With HSE06, we obtain for Ge2SiSe4 in P21/c a calculated minimum vertical gap between the valence and conduction bands of 2.05 eV and a calculated energy gap including spin-orbit interaction of 2.03 eV.
Calculations on Pr3CBr5 in P-1 with HSE06 (remark: 4f levels left out) yield a calculated minimum vertical gap between the valence and conduction bands of 0.93 eV.
Calculations on Cs2PtBr4 in P4/mmm with HSE06 yield a calculated minimum vertical gap between the valence and conduction bands of 3.06 eV, a calculated energy gap including spin-orbit interaction of 2.74 eV and a calculated direct band gap with SOC of 2.74 eV.
Calculations on RbAg2HfF8 in C2/m with HSE06 yield a calculated minimum vertical gap between the valence and conduction bands of 0.95 eV and a calculated energy gap including spin-orbit interaction of 0.94 eV.
Calculations on LaScRuO6 in P312 with HSE06 yield a calculated minimum vertical gap between the valence and conduction bands of 0.87 eV.
With HSE06, we obtain for NaBaB9O15 in R3c a calculated minimum vertical gap between the valence and conduction bands of 7.31 eV and a calculated energy gap including spin-orbit interaction of 7.31 eV.
With HSE06, we obtain for Na3CdIn3Cl8 in R-3m a calculated minimum vertical gap between the valence and conduction bands of 3.54 eV and a calculated energy gap including spin-orbit interaction of 3.08 eV.
Calculations on PbY2O4 in Fd-3m with HSE06 yield a calculated minimum vertical gap between the valence and conduction bands of 4.12 eV, a calculated energy gap including spin-orbit interaction of 3.55 eV and a calculated direct band gap with SOC of 3.75 eV.
Calculations on C14H23NOSi in P-1 with HSE06 yield a calculated minimum vertical gap between the valence and conduction bands of 6.77 eV and a calculated energy gap including spin-orbit interaction of 6.49 eV.
With HSE06, we obtain for CaLaON in Pbcm a calculated minimum vertical gap between the valence and conduction bands of 1.97 eV and a calculated energy gap including spin-orbit interaction of 1.96 eV.
Calculations on C7H5ClN4O in P21/c with HSE06 yield a calculated minimum vertical gap between the valence and conduction bands of 4.68 eV and a calculated energy gap including spin-orbit interaction of 4.63 eV.
Calculations on BaTeSe in Cc with HSE06 yield a calculated minimum vertical gap between the valence and conduction bands of 1.28 eV, a calculated energy gap including spin-orbit interaction of 1.17 eV and a calculated direct band gap with SOC of 1.23 eV.
Calculations on Rb2ThI5Cl in I4mm with r2SCAN+rVV10 yield a calculated minimum vertical gap between the valence and conduction bands of 3.30 eV and a calculated energy gap including spin-orbit interaction of 3.06 eV.
With GW (G₀W₀@r2SCAN), we obtain for Ge3N4 in P31c a calculated minimum vertical gap between the valence and conduction bands of 4.14 eV, a Z factor at the valence band edge of 0.78, a renormalisation factor Z at the conduction-band minimum of 0.82, a calculated energy gap including spin-orbit interaction of 4.09 eV and a calculated direct band gap with SOC of 4.14 eV.
With HSE06, we obtain for TaNbSe4 in P-6m2 a calculated minimum vertical gap between the valence and conduction bands of 0.51 eV.
Calculations on CrNbO4 in Pbcn with HSE06 yield a calculated minimum vertical gap between the valence and conduction bands of 3.52 eV. Experiment gives CrNbO4 (alloy, P42/mnm) a band gap of 2.39 eV (UV-vis diffuse reflectance).
Calculations on stannite-type Cu2FeGeSe4 with HSE06 yield a calculated minimum vertical gap between the valence and conduction bands of 1.44 eV.
Calculations on BaSr2Np3N8 in R3m with HSE06 yield a calculated minimum vertical gap between the valence and conduction bands of 1.94 eV.
Calculations on Cs2AcIO6 in R-3m with HSE06 yield a calculated minimum vertical gap between the valence and conduction bands of 4.06 eV, a calculated energy gap including spin-orbit interaction of 4.07 eV and a calculated direct band gap with SOC of 4.07 eV.
Calculations on BaZnF4 in Cmc21 with GW (G₀W₀@r2SCAN) yield a calculated minimum vertical gap between the valence and conduction bands of 8.99 eV, a Z factor at the valence band edge of 0.81, a renormalisation factor Z at the conduction-band minimum of 0.88, a calculated energy gap including spin-orbit interaction of 8.94 eV and a calculated direct band gap with SOC of 8.98 eV.
With HSE06, we obtain for RbKNa2Se2 in P4mm a calculated minimum vertical gap between the valence and conduction bands of 3.03 eV, a calculated energy gap including spin-orbit interaction of 2.86 eV and a calculated direct band gap with SOC of 2.91 eV.
With HSE06, we obtain for Cu2OF2 in Fddd a calculated minimum vertical gap between the valence and conduction bands of 4.15 eV.
Calculations on KNa2NiO2 in P21/c with HSE06 yield a calculated minimum vertical gap between the valence and conduction bands of 3.30 eV.
With HSE06, we obtain for C4H10O6Zn in C2/c a calculated minimum vertical gap between the valence and conduction bands of 7.00 eV and a calculated energy gap including spin-orbit interaction of 7.00 eV.
With HSE06, we obtain for NaCuF4 in Cmc21 a calculated minimum vertical gap between the valence and conduction bands of 3.62 eV.
Calculations on Sr4BiSe2I in P2/m with HSE06 yield a calculated minimum vertical gap between the valence and conduction bands of 0.64 eV, a calculated energy gap including spin-orbit interaction of 0.36 eV and a calculated direct band gap with SOC of 0.36 eV.
Calculations on K2FeGeTe4 in I-42m with HSE06 yield a calculated minimum vertical gap between the valence and conduction bands of 1.50 eV.
Calculations on RbKMnF4 in I4mm with HSE06 yield a calculated minimum vertical gap between the valence and conduction bands of 4.99 eV.
With HSE06, we obtain for CsMnPuS3 in Cmcm a calculated minimum vertical gap between the valence and conduction bands of 2.35 eV.
With HSE06, we obtain for C5H4ClGeNOS in P21/c a calculated minimum vertical gap between the valence and conduction bands of 3.78 eV and a calculated energy gap including spin-orbit interaction of 3.67 eV.
Calculations on Fr2TlGaF6 in Fm-3m with r2SCAN yield a calculated minimum vertical gap between the valence and conduction bands of 5.83 eV, a calculated energy gap including spin-orbit interaction of 5.02 eV and a calculated direct band gap with SOC of 5.40 eV.
Calculations on ZrF4·3H2O in P21/c with HSE06 yield a calculated minimum vertical gap between the valence and conduction bands of 7.41 eV and a calculated energy gap including spin-orbit interaction of 7.41 eV.